According to PET-OMat-S (machine-learned potential), K4AgCl5 (Immm) (remark: without LO-TO splitting) has a highest optical phonon frequency at Γ of 181 cm-1.

According to DFT-PBEsol, zinc-blende beryllium selenide (uniaxial strain ∥ [110]: +1%) (remark: without LO-TO splitting) has a highest optical phonon frequency at Γ of 508 cm-1. Experimentally, BeSe (F-43m) has a highest zone-centre phonon of 501 cm⁻¹ (film, Raman scattering).

According to PBE+D3(BJ), beta-GaSe (P63/mmc) has a length of lattice vector a of 3.770 angstrom, a c of 15.94 angstrom, a crystallographic density Dx of 5.034 g/cm³ and an average nearest-neighbour interatomic distance of 2.460 angstrom. In the lab, it shows a = 3.755, c = 15.94 Å (hexagonal) and a density of 5.03 g/cm³ (hexagonal).

According to DFT-HSE06, Bi4SSeTe4 (C2/m) (pressurized to 8 GPa) (remark: doubtful: the gap is so narrow that the bands may be crossed or inverted) has a computed bandgap of 0.12 eV.

At the PET-OMat-S (machine-learned potential) level, W2TeO9 (Cmmm) (under +3% shear between [100] and [001]) shows a strain-induced change in total energy of 2.588 meV atom⁻¹ and a shear stress σs of 1.794 GPa.

At the r2SCAN+rVV10 level, MoSSe (P-6m2) shows a V/N of 19.3 Å³ per atom.

According to DFT-PBEsol, La3YO6 (Cm) (ε_biax = -1% in the (001) plane) has a CBM effective mass of 1.22 mₑ.

At the PBE0 level, B1 potassium fluoride (ε_biax = +3.6% in the (111) plane) shows a computed smallest valence-to-conduction band gap at the same k-point of 8.489 eV. Measurements on unstrained KF (rocksalt, Fm-3m) find a band gap of 10.7 eV.

At the PBEsol+D3 level, 2H-CuAlO2 (P63/mmc) shows a V/N of 9.8 Å³ per atom. Experimentally, it has a volume of 9.99 Å³/atom (diffraction).

According to DFT-PBEsol, InGa2Sb3 (P3m1) has a V/N of 30.6 Å³ per atom.

According to DFT-r2SCAN, Cd3HgSe4 (R-3m) has a V/N of 23.2 Å³ per atom.

At the DFT-PBE level, GeWO5 (Pmma) shows a length of lattice vector a of 6.766 angstrom, a lattice constant b of 3.730 angstrom, a c of 6.179 angstrom, a crystallographic density Dx of 7.166 g/cm³, an average nearest-neighbour interatomic distance of 1.898 angstrom and a minimum distance from Ge to its nearest neighbors of 1.863 angstrom.

According to SevenNet-l3i5 (machine-learned potential), Ba2TiMnO6 (Fm-3m) (remark: not the ground state) has a compression modulus of 147 GPa.

According to rigid-ion Morse (force field), Mg2TiSiO6 (R3) (ε_biax = +1.6% in the (10-10) plane) has a V/N of 10.1 Å³ per atom.

At the DFT-PBEsol level, a sheet of IrRuCl6 (+2% uniaxial strain along a shortest lattice vector) shows a magnetic moment per atom of 0.12 μB/atom.

According to PBE+D3(BJ), SbGaSe2Te (Cm) (ε_biax = +1% in the (100) plane) has a V/N of 25.5 Å³ per atom.